DFT results

InGeSe3 in R-3, temperature: 300, grain: 20 by r²SCAN+rVV10 => c-axis lattice thermal conductivity at 300 K from the Boltzmann transport equation with r2SCAN 1.20 W/(m·K)
yttrium(II) oxide (YO) in R-3m by isotropic Eliashberg theory in r²SCAN => T_c (iso. Eliashberg, r2SCAN, incl. any SOC correction) 0.0 K
AlIn2N3 in Cmc21 by an optimally tuned hybrid with spin-orbit coupling => theoretical energy band gap 2.18 eV
AlV4GeC2 in P-6m2 by r²SCAN => theoretical density 5.77 g/cm^3, signed distance to the hull of all other phases (positive above) 5 meV/atom, E_coh 5.72 eV atom⁻¹, total density of states (TDOS) at E_F 0.42 per eV per atom
Ga2Ag2Te3S in C2 by HSEsol => net magnetization 0.00 μB per atom
ZrVSi in P4/nmm by r²SCAN+D4 => mean atomic volume 16.2 Å3/atom; vs experiment: volume 16.41 Å³/atom (diffraction)
Zn4SeS3 in Pmm2 by r²SCAN+rVV10 => G 34 GPa, Young's modulus E 89 GPa
Zn2Mg4Li3 in P-3m1 by r²SCAN, with independent particles => film extinction coefficient at 365 nm 3.47, film n at 365 nm 0.84
Hf4CaN6 in Cmcm by PBE0 => theoretical energy band gap 2.29 eV
Zn2SiSe4 in I-4 by r²SCAN => high-frequency dielectric constant ε_∞ (r2SCAN) 6.47
rock-salt calcium polonide by PBEsol, with the gap widened to HSE06's => optical dielectric constant ε_∞ with the gap opened to match HSE06 6.9, static permittivity ε_s (HSE06-corrected band gap) 13.8
GaMg2AgS4 in I-42m by r²SCAN => theoretical density 3.34 g/cm^3, signed distance to the hull of all other phases (positive above) 10 meV/atom, E_coh 3.75 eV atom⁻¹
Ni7YO12 in Im-3 by Meep, on r²SCAN => WGP extinction ratio at 193 nm 10.9 dB, TM transmittance of the wire-grid polarizer at 193 nm 29 %
AlCd2CuTe4 in I-42m by r²SCAN+rVV10 => G 18 GPa, Young's modulus E 49 GPa
Pd4Mn in Cmmm by r²SCAN => mean atomic volume 14.9 Å3/atom
ZnCu2GeTeS3 in Cm by Boltzmann equation in r²SCAN => fractional contribution of intermode tunnelling to κ_ph at T = 300 K from the phonon Boltzmann equation in r2SCAN 1.76 %, lattice thermal conductivity anisotropy ratio κ_max/κ_min at 300 K (BTE, r2SCAN) 1.25, r2SCAN BTE phonon thermal conductivity κ_ph in the direction of poorest heat conduction at 300 K 5.88 W/(m·K), mean fractional phonon linewidth at T = 300 K from r²SCAN Boltzmann transport calculations 2.76 %, isotropic average of the lattice thermal conductivity at 300 K at the r2SCAN level 6.52 W/(m·K)